Computed values

Q: What does LDA give for RuIrO4 (I41md)?
A: The average DOS within approximately ±0.4 eV of the Fermi level is 0.495 states/eV per atom.

Q: What does HSE06 give for the (10-11) facet of Ce2N2Se (P-3m1) (9.1 Å slab)?
A: The surface formation energy is 1.2 J/m^2.

Q: What does r2SCAN+rVV10 give for the point defect Fe_Co in CoGa2 (Fddd) (sublattice concentration 1/12) (remark: doubtful: it includes the strain energy of another functional's geometry)?
A: The substitutional energy is 0.0 eV.

Q: What does SevenNet-l3i5 (machine-learned potential) give for Co3GaIn3 (R-3m)?
A: The volume is 16 Å³/atom.

Q: What does r2SCAN give for Cs2ThI2Br4 (I4/mmm) (remark: doubtful)?
A: The directionally averaged hole effective mass (harmonic mean) is 1.293 m_0.

Task: estimate the HSE03 result for Sc7Hf2 (P-31m).
Answer: average DOS within approximately ±0.4 eV of the Fermi level 1.265 states/eV per atom

Task: estimate the PET-MAD-S 1.6 (machine-learned potential) result for Sb substituting for Sn in SnGe3Se3Te (R3m) (1 in 4).
Answer: substitutional energy 0.9 eV

Task: estimate the HSE06 result for the point defect V_As (q = 0) (site 1 of 3) in Y6PAs5 (C2/m) (36-atom supercell, referenced to the pure elements) (remark: doubtful: it includes the strain energy of another functional's geometry).
Answer: defect formation energy 3.5 eV

Q: What does r2SCAN give for the (110) facet of Ti3CrRu4 (P4/mmm) (10.7 Å slab)?
A: The mean nearest-neighbor separation is 2.574 angstrom, the slab thickness d between the centres of the outermost atoms is 8.750 angstrom and the minimum interatomic distance is 2.468 angstrom.

Task: estimate the PET-MAD-S 1.6 (machine-learned potential) result for La4SnPbGe4 (P4/m).
Answer: G_Hill 28.71 GPa, polycrystalline Young's modulus (Hill) 73.28 GPa, highest Gamma-point phonon wavenumber of the calculated cell 204.7 cm⁻¹, energy of mixing ΔE_mix (reference states: La2SnGe2 and La2PbGe2, both in space group P4/mbm) 0.594 meV per atom, Poisson's ratio (Hill) 0.276 and longitudinal sound speed in the polycrystalline material 3.569 km s⁻¹

Q: What does r2SCAN give for Sr2Ni2Pd4Sn (C2)?
A: The aggregate shear-wave velocity VS is 1.850 km s⁻¹ and the Debye temperature derived from elastic moduli is 232.3 K.

Task: estimate the PBEsol result for BaNiSnGe2 (I4mm) (remark: without LO-TO splitting).
Answer: maximum zone-center phonon frequency (no LO-TO splitting) 207 cm⁻¹

Q: What does PBEsol give for the point defect C_N (q = 0) in nickel carbodiimide (Cmcm) (calculated in a cell of 32 atoms)?
A: The average outward movement of the atoms coordinating the defect site is 0.020 angstrom and the maximum displacement of a host atom from its unrelaxed position is 0.055 angstrom.

Task: estimate the PBEsol result for Cu3InP2O8 (C2/m).
Answer: electron effective mass 0.59 m_0

Q: What does PBEsol give for the point defect Br_O (site 3 of 4) in La-123 (P4mm) (sublattice concentration 1/28)?
A: The average DOS within approximately ±0.4 eV of the Fermi level is 0.366 states/eV per atom.

Q: What does r2SCAN give for the (010) facet of Ir2NiCu2Al5 (Amm2) (4.2 Å slab)?
A: The average DOS within approximately ±0.2 eV of the Fermi level is 0.465 states/eV per atom.

Task: estimate the r2SCAN result for LiCu2Si (Fm-3m).
Answer: volume 12 Å³/atom
Experimentally, LiCu2Si (Fm-3m) has a volume of 12.04 Å³/atom (diffraction).

Q: What does HSE06 give for the point defect Lu_Ti (site 2 of 2) in Ni3Ti-type TiPt3 (sublattice concentration 1/8)?
A: The substitutional energy is -0.7 eV.

Task: estimate the SCAN+rVV10 result for a sheet of ZrMo2Se4Te2.
Answer: average DOS within approximately ±0.4 eV of the Fermi level 0.398 states/eV per atom

Q: What does PBEsol give for the (001) facet of Lu2TiO5 (Cmcm) (5.1 Å slab)?
A: The calculated band-gap energy is 2.5 eV.

Q: What does optB88-vdW give for the (010) facet of LuH2O2Cl (P21/m) (5.2 Å slab) (remark: doubtful: it includes the strain energy of another functional's geometry)?
A: The surface formation energy is 0.8 J/m^2.

Q: What does PBEsol give for the (010) facet of TaNbN (P21/m) (7.7 Å slab)?
A: The vacuum work function is 3.7 eV.

Q: What does r2SCAN give for Sc2HfInC (P4/mmm)?
A: The lattice parameter a is 4.530 angstrom and the c lattice constant is 4.505 angstrom.

Task: estimate the HISS result for the (100) facet of MgMnBi2S4Br2 (C2/m) (12.5 Å slab) (remark: not the ground state).
Answer: E_vac − E_CBM 3.8 eV